Computed values

crystal	symmetry	system	experiment	functional	mean atomic volume [A^3/atom]
high-temperature GeSe2	-	-	-	HSE06+D3	28
GaInS3	Cc	without spin polarization	-	DFT (r2SCAN)	24
SnHf3N	Cmcm	-	-	DFT (r2SCAN)	18
Be7Cu6	R-3m	-	-	DFT (r2SCAN)	9
GaInCuAgTe4	I-4	-	-	HSE06+D3	29
Rb2HfO3	P21/m	-	-	r2SCAN0	24
SnTi2Cu3Na6O12	C2/m	-	-	r2SCANh	11
Tl2Ba2Mg11Sb2F34	P-1	-	-	DFT (r2SCAN)	13
InGaTeSe	P63mc	-	-	HSEsol	30
Ta3BiS6	P63/mcm	-	-	DFT (r2SCAN)	21
orthorhombic SiSe2	-	-	volume 28.28 Å³/atom (diffraction)	r2SCAN+rVV10	28
ScYH2O2	P-4m2	-	-	DFT (r2SCAN)	11
InNi2Er5	I4/mcm	-	-	DFT (r2SCAN)	24
Au4W2Ta3Mg3	P4/mmm	-	-	DFT (r2SCAN)	17
CuAg3O2	R-3m	-	-	r2SCAN+U	17
AlGaAuCuTe4	I-4	-	-	DFT (r2SCAN)	29
Cs4TeI2	Cmmm	-	-	DFT (r2SCAN)	71
Ag4AsSe4Cl	P4/n	-	-	DFT (r2SCAN)	25
VMg4O5	I4/m	-	-	r2SCAN+U	9
BiSiSe3	R-3	-	-	r2SCAN+rVV10	27
BiCdMgBaSb	P2/m	-	-	DFT (r2SCAN)	34
AlMo3C	Cmcm	-	-	DFT (r2SCAN)	14
TlAsS2	Cc	-	TlAsS2 (P21/c): volume 25.73 Å³/atom (diffraction)	DFT (r2SCAN)	29
SnNiSe	P213	-	-	r2SCAN+rVV10	18
MoO3	Ima2	-	MoO3 (Pnma): volume 12.68 Å³/atom (293 K, diffraction)	r2SCAN+U	14
AlSi2C2N	R3m	-	-	DFT (r2SCAN)	10
Ag2PtPdMg4	P4/mmm	-	-	r2SCAN+rVV10	16
CdNaSb	Pbca	-	-	DFT (r2SCAN)	27
ZnFe4Ta2Si	P4/mmm	-	-	r2SCAN+rVV10	12
AgSi2P3	Cc	-	-	r2SCAN+rVV10	19
ZnSe2O5	Pbcn	-	-	r2SCAN+D4	13
MgAg3	P4/mmm	-	MgAg3 (Pm-3m): volume 17.34 Å³/atom (diffraction)	DFT (r2SCAN)	17